Computed values

r2SCAN+D3(BJ) predicts that NS2 in P-1 (at 4.5 GPa) has a calculated Eg^dir of 1.192 eV.
GW (G0W0@PBE) predicts that Au2HgSiS3Se in Cm has a calculated Eg^dir of 0.862 eV.
DD-RSH-CAM gives monoclinic C6Cl2N4S2 in P2_1/c (at 4 gigapascals) a calculated Eg^dir of 2.557 eV.
vdW-DF-cx gives NaCu2InTiSe4 in P-42m a calculated Eg^dir of 1.363 eV.
DFT-HSE06 gives tetragonal strontium orthostannate in I4/mmm (at 15 gigapascals) a calculated Eg^dir of 5.818 eV. When Sr2SnO4 (Cmce) at ambient pressure is measured, the optical gap is 4.6 eV (roughly, at an unstated temperature, by optical absorption).
HSE06+D3 predicts that C5H3BrOS in P21/c has a calculated Eg^dir of 3.793 eV.
HSE12s predicts that monoclinic C2H12Ga2N2 in P2_1/c (at 2 gigapascals) has a calculated Eg^dir of 5.994 eV.
HISS gives monoclinic magnesium bismuth oxide (MgBi2O4) in C2/m a calculated Eg^dir of 3.833 eV and a hole eff. mass (directional harmonic avg.) of 1.217 m_0.
DFT-HSE06 predicts that trigonal Al3B3N3SbP2 in P31m ((0001)-plane biaxial strain: +1.5%, cell clamped out of plane) has a calculated Eg^dir of 1.229 eV, a median energy of optical excitations of 6.670 eV, a strain energy per atom of 7.110 meV per atom and a mean in-plane stress (negative in compression) of 6.091 GPa.
B3LYP predicts that Ba2Mg2SiGe in Pmc21 has a calculated Eg^dir of 0.863 eV and a median energy of optical excitations of 2.795 eV.
revM11 gives orthorhombic C7BrF4N in Pna2_1 (at 1 gigapascals) a calculated Eg^dir of 9.314 eV.
DD-RSH-CAM gives trigonal Al2Ca2S2Se3 in P-3m1 a calculated Eg^dir of 2.636 eV.
HSE06+D3(BJ) gives triclinic C11H15CuCl2N2O2 in P1 (at 4 gigapascals) a calculated Eg^dir of 1.533 eV.
DFT-PBEsol gives BaGa2P2O7 in R32 (on the lattice of BaGa2B2O7) (remark: doubtful: a control may not isolate what it is meant to, or may not be quite as described) a calculated Eg^dir of 3.972 eV.
r2SCAN+D3(BJ) predicts that C6H11NO2 in P-1 (+0.5% uniaxial strain along [010]) (remark: doubtful: a label or description may not fit the structure that was computed) has a calculated Eg^dir of 5.366 eV.
rVV10 predicts that monoclinic C3H3BrN2O3 in P2_1/m has a calculated Eg^dir of 2.865 eV.
DFT-r2SCAN predicts that rhombohedral sodium indium iodide (NaIn4I5) in R-3m (biaxial ε∥ = +1.2%, (0001) plane) has a calculated Eg^dir of 1.723 eV.
DD-PBE0 predicts that orthorhombic K6O2ClBr in Cmmm has a calculated Eg^dir of 3.741 eV.
ωB97X predicts that triclinic CuAg2PO4 in P1 (+1.6% strain along [001], no Poisson relaxation) has a calculated Eg^dir of 7.248 eV.
TPSS predicts that anatase-type stannic oxide has a calculated Eg^dir of 2.304 eV. As measured, SnO2 (P42/mnm) has a band gap of 3.6 eV (n-type).
DFT-HSE06 gives Mg6SnO8 in Fm-3m a calculated Eg^dir of 5.612 eV.
DFT-r2SCAN predicts that cubic rubidium silver lutetium fluoride (Rb2AgLuF6) in Fm-3m has a calculated Eg^dir of 3.440 eV.
evGW0@PBEsol predicts that trigonal Mo2W2SeTe7 in P3m1 (+2% strain along [1-100], no Poisson relaxation) has a calculated Eg^dir of 0.889 eV.
DFT-HSE06 gives Hf2ZrNi4As4 in I-42m (on the lattice of Hf2ZrNi4Sb4) a calculated Eg^dir of 1.165 eV and a hole eff. mass (directional harmonic avg.) of 0.291 m_0.